DFT results

When Ti3S2Se3Te [P3m1] (+5.4% shear strain between [11-20] and [1-100]) is calculated with DFT (LDA), the calculated bandgap is 0.00 eV.
We ran WC on ScAlN2 [P3m1] and found that its calculated bandgap is 3.02 eV.
We ran BEEF-vdW on TaRe2S5Se [#156] and found that its calculated bandgap is 0.00 eV.
We ran HSEsol on TiRh2Al [#123] and found that its calculated bandgap is 0.00 eV.
When HfPdAgZn [F-43m] is calculated with DFT (LDA), the calculated bandgap is 0.00 eV.
We ran DFT-HSE06 on TaRuSi [Cmcm] and found that its calculated bandgap is 0.00 eV. When TaRuSi (Ima2) is measured, the band gap is 0 eV (a metal, no gap).
We ran DFT-r2SCAN on Cd3ZnSeTe3 [#25] and found that its calculated bandgap is 1.11 eV.
When potassium hydrogen sulfide [#11] is calculated with vdW-DF3-opt1, the calculated bandgap is 3.28 eV.
We ran DFT-PBEsol on C5Si3 [#38] and found that its calculated bandgap is 0.00 eV.
When Cs2Pt3Se4 [Fmmm] is calculated with r2SCAN50, the calculated bandgap is 4.75 eV.
We ran DFT-HSE06 on Mg3Zn4S5Se2 [#160] (+1.2% [0001]/[11-20] shear strain) and found that its calculated bandgap is 2.95 eV.
We ran M06-SX on YSc2AlN4 [#166] ((10-10) biaxial strain, ε∥ = +1.6%, ε⊥ = 0) and found that its calculated bandgap is 1.52 eV.
When SrMg2Bi2 [#139] (+1% equibiaxial strain in (001)) is calculated with QSGW, the calculated bandgap is 0.38 eV.
We ran optB88-vdW on TiMoS4 [R3m] (on the lattice of ZrMoS4) and found that its calculated bandgap is 0.00 eV.
When In2SeS [#10] is calculated with rVV10 (remark: doubtful: the gap is so narrow that the bands may be crossed or inverted), the calculated bandgap is 0.11 eV.
When Hf2SnSTeSe4 [#1] is calculated with rev-vdW-DF2, the calculated bandgap is 0.00 eV.
When TaFe2In [#225] is calculated with HSE12s, the calculated bandgap is 1.94 eV.
When Cd2ZnS2Te [#156] is calculated with M11, the calculated bandgap is 4.92 eV.
When Ge7S2Se2Te3 [#166] is calculated with DFT-HSE06, the calculated bandgap is 0.45 eV.
We ran DFT-HSE06 on Zr5TiSn2 [#139] (+1.5% [001]/[110] shear strain) and found that its calculated bandgap is 0.00 eV.
We ran r2SCAN0 on Rb2MnCl5Br [#107] and found that its calculated bandgap is 2.32 eV.
We ran DFT (LDA) on MgCdSi2Sb2As2 [#5] and found that its calculated bandgap is 0.54 eV.
When Mg2Sc2Cu [#139] (-0.5% uniaxial strain parallel to [100]) is calculated with DFT-PBEsol, the calculated bandgap is 0.00 eV.
We ran MVS on MnCoPtNi [#47] (-1.5% equibiaxial strain in (001)) and found that its calculated bandgap is 0.00 eV.